First-principles data

[r2SCAN meta-GGA] AlCdGaSTe3 (space group P1): average volume per atom = 30.5 Å³ per atom
[r²SCAN+D3(BJ)-ATM] O6Sc2TiZn (space group R-3): lowest zone-center optical phonon frequency (negative if imaginary) = 128.6 cm^-1, ε∞ (isotropic average) = 4.925, static refractive index n(0) averaged over directions = 2.219, optical birefringence (extraordinary minus ordinary) = 0.031
[r²SCAN-L] Nb2PdSi2 (space group Immm), ε_[100] = +1.5%, uniaxial: average volume per atom = 15.4 Å³ per atom
[r2SCAN meta-GGA] W2MoGeC4 (space group P3m1), +1% biaxial strain in the (11-20) plane, other dimensions held: lowest zone-center optical phonon frequency (negative if imaginary) = 59.27 cm^-1
[WC] Hf2N2Se (space group Immm): mh* (harmonic average over directions) = 0.279 m₀
[PET-MAD-S 1.6 (machine-learned potential)] As2PS3Sc6 (space group C2/m): average volume per atom = 18.8 Å³ per atom
[HSE06 hybrid DFT] AgAu4Sn (space group F-43m): calculated bandgap = 0.00 eV
[OFR2] Cu2CdGeSSe3 (space group Cm), at 2 GPa: calculated bandgap = 0.17 eV
[MACE-MPA-0 (machine-learned potential)] As3La3LuSb3Y2 (space group Cm) (remark: without LO-TO splitting): highest Γ-point phonon frequency = 167 cm^-1
[HSE06 hybrid DFT] Ir4SSb4Se3 (space group R3), keeping the Ir4Bi4Se3S lattice: average nearest-neighbor distance = 2.583 angstrom, ⟨dNN⟩ (Sb site, 4-fold coordination) = 2.630 angstrom
[r2SCAN meta-GGA] AsGaIn5P5 (space group P3m1), (11-20) plane strained biaxially by -2%: unit cell dimension a = 4.101 angstrom, c lattice constant = 19.95 angstrom, theoretical density = 4.908 g cm⁻³, average nearest-neighbor distance = 2.485 angstrom, min. As–1NN distance = 2.562 angstrom, distance from arsenic to the furthest atom in its first coordination sphere = 2.595 angstrom
[r2SCAN meta-GGA] Ag2GeHgTe4 (space group I-42m): lowest zone-center optical phonon frequency (negative if imaginary) = 21.03 cm^-1
[HSE06 hybrid DFT] Pd3W (space group I4/mmm), ε_[110] = +1%, uniaxial: electronic density of states near the Fermi level (within about 0.2 eV) = 0.498 states/eV per atom, average electron speed at the Fermi level = 5.232 10⁵ m/s, strain energy Es = 1.225 meV per atom, longitudinal stress in uniaxial tension (+) or compression (−) = 2.730 GPa
[rVV10] Al4AsS3 (space group I4/mmm), +3.6% uniaxial strain along [001]: electronic density of states near the Fermi level (within about 0.2 eV) = 0.318 states/eV per atom
[r²SCAN+D4] Cs4SSe (space group R-3m): ε∞ (isotropic average) = 3.288, static refractive index n(0) averaged over directions = 1.813, optical birefringence (extraordinary minus ordinary) = 0.001
[mBEEF] LuSSb (space group I4/mmm), keeping the LuSbSe lattice: calculated bandgap = 0.00 eV
[r²SCAN+rVV10] AsBiLu2O8 (space group C2): calculated bandgap = 1.93 eV
[GGA-PBEsol] CdHg2Se5Zn2 (space group I-4m2), (001) in-plane biaxial strain of +2%, no out-of-plane cell relaxation: strain energy Es = 7.321 meV per atom, mean biaxial stress (tension positive) = 2.163 GPa
[B3LYP] Al3CuP2Se2 (space group P-4m2), keeping the CuGa3P2Se2 lattice: calculated bandgap = 2.54 eV
[DFT-LDA] SBr (space group Aea2), at 4 GPa (remark: doubtful: it relaxed to a cell whose proportions differ from the given one's by over 8%): average volume per atom = 21.1 Å³ per atom [experiment: SBr (Aea2) at ambient pressure: volume 30.02 Å³/atom (diffraction)]
[SevenNet-l3i5 (machine-learned potential)] AgCaSe4SrY (space group P2/m): E_form = -1.60 eV/atom
[PET-OMAD-S (machine-learned potential)] Al2As5Ga2In (space group Imm2): arithmetic mean of the Voigt and Reuss shear moduli = 33.11 GPa, VRH Young's modulus = 84.26 GPa, polycrystalline Poisson's ratio ν (Hill average) = 0.272, HV (empirical estimate) = 5.000 GPa, longitudinal sound velocity vl (polycrystalline) = 4.714 km s⁻¹, polycrystalline shear wave velocity = 2.636 km s⁻¹
[GGA-PBEsol] CdIn2Ni9 (space group P-3m1): lowest zone-center optical phonon frequency (negative if imaginary) = 82.61 cm^-1
[r2SCAN meta-GGA] Na6OTe2 (space group P-3m1): average volume per atom = 23.1 Å³ per atom